First-principles data

Crystal	Symmetry	System	Functional	Result	experiment
hexagonal NbNi₃Li₂O₈	No. 186	-3% equibiaxial strain in (0001)	PBE	magnetic moment 0.21 μB per atom	-
rhombohedral Al₂NP	No. 160	-	optB86b-vdW	calculated bandgap 0.00 eV	-
Sr2HfZrO6	P4/m	on the lattice of Sr2HfTiO6	PBEsol	effective mass of electrons 0.48 mₑ	-
cubic NiGe	No. 221	-	r2SCAN	calculated bandgap 0.00 eV	-
triclinic MgCa₂H₄P₂O₁₀	No. 2	-2% equibiaxial strain in (001)	PBEsol	a-axis lattice constant 5.333 Å; b 5.590 Å; cell length c 6.837 Å; volumetric mass density 3.064 g/cm³; nearest-neighbor distance averaged over all atoms 1.477 Å; min. Ca–1NN distance 2.332 Å	MgCa2H4P2O10 (P-1): a = 5.734, b = 6.78, c = 5.441 Å (single crystal, single-crystal diffractometry, on the paper's own axes); unstrained MgCa2H4P2O10 (collinsite, P-1): density 2.99 g/cm³ (single crystal, measured specific gravity, may contain some Fe)
orthorhombic Pt₂CrSi₃	No. 26	-	PBE	cell volume per atom 14.1 Å3/atom	-
tetragonal Ni₃Pt₃Fe₂	No. 99	-2% equibiaxial strain in (001)	PBEsol	cell volume per atom 12.4 Å3/atom	-
WPI	-	sheet, isotropic in-plane strain of +3%	PBEsol	calculated bandgap 0.00 eV	-